Computed values

We ran M06 on the gallium aluminum nitride Ga₂AlN₃ (space group Imm2) (biaxially strained by +2% in the (001) plane) and found that its theoretical band gap Eg is 4.2 eV. Measurements on Ga2AlN3 (alloy, P63mc) find a band gap of 4.09 eV (film, photoluminescence peak).
When the manganese copper selenide MnCuSe₂ (space group P4̄m2) is calculated with HSEsol, the largest local magnetic moment (spin contribution) is 4.239 μ_B.
We ran r2SCAN on intermetallic TaV (space group P4/nmm) (superlattice period 4 + 4) (remark: doubtful) and found that its bulk resistivity at room temperature is 29 micro-ohm cm.
We ran HSE06 on Ga4AlPAs4 (space group R3m) (-2.25% biaxial strain in the (0001) plane, other dimensions held) and found that its theoretical minimum direct band gap is 1.858 eV, its E_strained − E_unstrained is 14.37 meV atom⁻¹ and its average in-plane stress (tensile positive) is -4.795 GPa.
When PbGe₂Si₂ (space group Imm2) is calculated with HSE06 (remark: doubtful), the theoretical minimum direct band gap is 0.231 eV.
We ran r2SCAN on the scandium nitride Sc₄N₃ (space group I4/mmm) and found that its mass per unit volume is 4.010 g/cc, its mean nearest-neighbour distance is 2.213 angstrom, its cell parameter a is 4.510 angstrom, its cell parameter along the c axis is 9.035 angstrom and its mean distance between the Sc site and its first-shell neighbors is 2.246 angstrom.
When the zirconium nitride Zr₃N₄ (space group R3̄m) (biaxially strained by +0.8% in the (0001) plane) is calculated with PBEsol, the V/N is 12 Å³ per atom. In the lab, unstrained Zr3N4 (I-43d) shows a volume of 10.94 Å³/atom (diffraction).
When Cu2AgC3N3S3 (space group Cm) is calculated with LDA (remark: doubtful: it includes the strain energy of another functional's geometry), the formation energy from the elements is 0.2 eV per atom.
When intermetallic Ir₂MnAl (space group P4/mmm) is calculated with PBEsol+SOC, the density of states N(E) averaged over approximately EF ± 0.2 eV is 0.656 states/eV per atom, the largest local magnetic moment (spin contribution) is 3.506 μ_B and the maximum on-site orbital magnetic moment (absolute value) is 0.052 μ_B.
When GaAl₂B₂N₅ (space group Cm) is calculated with HSE06, the V/N is 9 Å³ per atom.
We ran HSE06 on delta-Al₃Ni₂ (space group P3̄m1) (uniaxial strain ε = -1% along [112̄0]) and found that its lowest optical phonon frequency at Γ (imaginary shown as negative) is 204.8 cm⁻¹.
We ran HSE06 on NaAgTe (space group P4/nmm) and found that its lowest optical phonon frequency at Γ (imaginary shown as negative) is 39.32 cm⁻¹.
When Li2PtSn (space group F-43m) is calculated with r2SCAN, the density of states N(E) averaged over approximately EF ± 0.2 eV is 0.317 states/eV per atom, the average Fermi velocity is 10.02 10⁵ m/s, the intraband plasma frequency ωp (isotropic average) is 7.346 eV and the direction-averaged resistivity scaling figure of merit (ρ0λ) is 9.339 10⁻¹⁶ Ω m².
When intermetallic TaPd₂ (space group Immm) (uniaxial strain ε = -0.75% along [001]) is calculated with HSE06, the theoretical band gap Eg is 0.0 eV.
We ran r2SCAN on intermetallic TaMo₅ (space group C2/m) and found that its bulk resistivity at room temperature is 5 micro-ohm cm.
We ran HSE06 on intermetallic PdIn₂ (space group Fm3̄m) (remark: doubtful: it includes the strain energy of another functional's geometry) and found that its formation energy from the elements is -0.5 eV per atom.
We ran PBEsol on intermetallic BaSrAuGa (space group R3m) (remark: doubtful) and found that its product of resistivity and electron mean free path along the c direction is 40.59 10⁻¹⁶ Ω m².
We ran PET-OMat-S (machine-learned potential) on the gadolinium molybdenum oxide Gd₃MoO₆ (space group R3̄) and found that its compression modulus is 136 GPa.
We ran HSE06 on the strontium bismuth bromide Sr₂BiBr (space group R3̄m) and found that its V/N is 38 Å³ per atom.
When the yttrium aluminum nitride YAlN₂ (space group C2/m) is calculated with PBEsol, the conduction-band effective mass is 0.32 m_e.
We ran LDA on Sr3SnO4 (space group Amm2) and found that its lowest optical phonon frequency at Γ (imaginary shown as negative) is -196.5 cm⁻¹.
When Pb5Se4Te (space group R3m) is calculated with r2SCAN, the lowest optical phonon frequency at Γ (imaginary shown as negative) is 25.90 cm⁻¹.
When Ba₃SiSe₂S₂O (space group Cm) is calculated with HSE06, the theoretical band gap Eg is 3.7 eV.
When Rb₄AuBr₂Cl (space group P2/m) is calculated with optB88-vdW (remark: doubtful), the conduction-band effective mass is 0.62 m_e.
When Sr₂P₂O₇ (space group C2/m) (under +3.38% shear between [001] and [010]) is calculated with PBEsol, the ε(0) is 8. Measurements on unstrained Sr2P2O7 (α, Pnma) find a static permittivity of 7.1 (ceramic, at microwave frequency).
We ran PBEsol on the sodium iron oxide NaFeO₃ (space group R3̄) (remark: without LO-TO splitting) and found that its ω_max(Γ) is 660 cm⁻¹.
When cubic ReO3 (space group Pm-3m) (at 12 GPa) is calculated with HSEsol (remark: without LO-TO splitting), the ω_max(Γ) is 820 cm⁻¹.
We ran HSE06 on Hg₄BeSe₄Te (space group Imm2) and found that its theoretical minimum direct band gap is 0.203 eV.
When intermetallic AuCu (space group Pmmn) is calculated with HSE06, the theoretical band gap Eg is 0.0 eV.
We ran MACE-MPA-0 (machine-learned potential) on GaAl₄Sb₃As₂ (space group R3m) and found that its V/N is 27 Å³ per atom.
We ran r2SCAN+SOC on MgGaAlSeS₂Te (space group P1) (biaxially strained by -1.6% in the (001) plane) and found that its V/N is 25 Å³ per atom.
We ran RS-DDH on the strontium scandium niobium oxide Sr₂ScNbO₆ (space group Fm3̄m) and found that its theoretical band gap Eg is 4.9 eV.